Computed values

* Sn₂SiGeO₈ (Pm, monoclinic): PBE m_h* (harmonic average over directions) 1.896 m_e, E_mix (ref. SnSiO₄ and SnGeO₄, both Pmn21) 3.805 meV/atom
* CdMg3SeS3 (Pmm2): PBEsol average electronic part of the relative permittivity 4.774, polarization-averaged long-wavelength refractive index 2.185
* Sc₇AlN₈ (Cmmm, orthorhombic), Mn_{Sc} (site 3 of 3), site fraction 1/14: PBE (remark: doubtful: it includes the strain energy of another functional's geometry) substitution energy E_sub 3.60 eV
* Cu₂Al₃ (P3̄m1, trigonal), neutral v_{Al} (6-fold site), 45-atom simulation cell: PBE average DOS within approximately ±0.4 eV of the Fermi level 0.275 states/eV per atom
* Cd₃Br₄Cl₂ (P1̄, triclinic), sheet, N = 2 layers: r2SCAN+D3(BJ) effective mass of electrons 0.36 m_e
* MgZn₃O₄(112̄0) slab (P3m1, trigonal), 6.5 Å thick film: r2SCAN (remark: doubtful: it includes the strain energy of another functional's geometry) surface energy 1.26 J m-2
* α-cristobalite SiO2 (P41212), neutral O vacancy, 24-atom cell: HSE06@PBE calculated largest energy gap near the Fermi level 7.048 eV, calculated energy gap between occupied and unoccupied states 7.048 eV [experimental value: undoped SiO2 (amorphous): band gap 8.9 eV (approximate)]
* Ga₂AlP₂As(010) slab (Imm2, orthorhombic), 5.9 Å thick film: PBE (remark: doubtful: it includes the strain energy of another functional's geometry) surface energy 0.79 J m-2
* CsI (Fm-3m), (001) surface, 11.5 Å film: PBE ionization energy 5.42 eV [experimental value: CsI (Pm-3m): ionisation energy 6.4 eV (photoemission threshold)]
* rubidium aluminate (Pna2₁, orthorhombic): SevenNet-0 (machine-learned potential) mean atomic volume 16.2 A^3/atom [experimental value: RbAlO2 (Fd-3m): volume 15.47 Å³/atom (diffraction)]
* ScGa2AlO6 (R3), Sn substituting for Ga (site 2 of 2), 1 in 8: PET-OMat-S (machine-learned potential) substitution energy E_sub 1.72 eV
* L12 TiZn₃ (Pm3̄m, cubic), neutral v_{Zn}, 32-atom host supercell, Ti-rich regime: PBEsol formation energy E_f 1.58 eV